{"compound": "As", "space_group": "Pm-3m", "method": "r2SCAN meta-GGA", "bulk elastic modulus [GPa]": 84, "lab value": "As (R-3m): bulk modulus = 63.1 GPa (298 K)"}
{"compound": "PdAuCu2In8", "space_group": "I4/mmm, tetragonal", "method": "PET-OMat-S (machine-learned potential)", "bulk elastic modulus [GPa]": 58}
{"compound": "HfCo2Sn", "space_group": "Pm-3m, cubic", "method": "PET-OMat-S (machine-learned potential)", "bulk elastic modulus [GPa]": 132}
{"compound": "BaSrAgBi", "space_group": "F-43m, cubic", "method": "DFT (PBEsol)", "bulk elastic modulus [GPa]": 33}
{"compound": "LaRhGa4Si2", "space_group": "P4/mmm, tetragonal", "system": "on the lattice of LaRhAl4Si2", "method": "DFT (PBEsol)", "bulk elastic modulus [GPa]": 103}
{"compound": "Mg2Ta2O7", "space_group": "Fd-3m, cubic", "method": "DFT (PBEsol)", "bulk elastic modulus [GPa]": 144}
{"compound": "Cd2Ga2O5", "space_group": "R3m, rhombohedral", "method": "MACE-MPA-0 (machine-learned potential)", "bulk elastic modulus [GPa]": 128}
{"compound": "diarsenic tritelluride", "space_group": "C2/m, monoclinic", "method": "vdW-DF2", "remark": "doubtful: a label or description may not fit the structure that was computed", "bulk elastic modulus [GPa]": 24, "lab value": "As2Te3 (R-3m): bulk modulus = 37 GPa (295 K, synchrotron powder XRD in a diamond anvil cell)"}
{"compound": "Zn3MnO4", "space_group": "Pmmm, orthorhombic", "method": "MACE-MPA-0 (machine-learned potential)", "bulk elastic modulus [GPa]": 167}
{"compound": "C4H6O4", "space_group": "P2_1/c, monoclinic", "method": "rVV10", "bulk elastic modulus [GPa]": 14}
{"compound": "CaZn", "space_group": "Pm-3m, cubic", "method": "DFT (PBEsol)", "bulk elastic modulus [GPa]": 37}
{"compound": "BaYBi", "space_group": "I4/mmm", "method": "PET-MAD-S 1.6 (machine-learned potential)", "bulk elastic modulus [GPa]": 34}